Calculated properties

[DFT (PBEsol)] Cd3S2Se (Imm2): volume = 26 Å³ per atom
[RPBE] trigonal ScCuS₂ (P3m1), -1.6% uniaxial strain along [0001]: volume = 19 Å³ per atom [expt.: unstrained ScCuS2 (P3m1): volume 18.40 Å³/atom (diffraction)]
[DFT (PBE)] As (Pm-3m): volume = 20 Å³ per atom [expt.: As (R-3m): volume 21.52 Å³/atom (299 K, diffraction)]
[PET-MAD-S 1.6 (machine-learned potential)] Al5C3N (P63/mmc), +2% uniaxial strain along [0001]: volume = 11 Å³ per atom [expt.: unstrained Al5C3N (P63mc): volume 11.22 Å³/atom (diffraction)]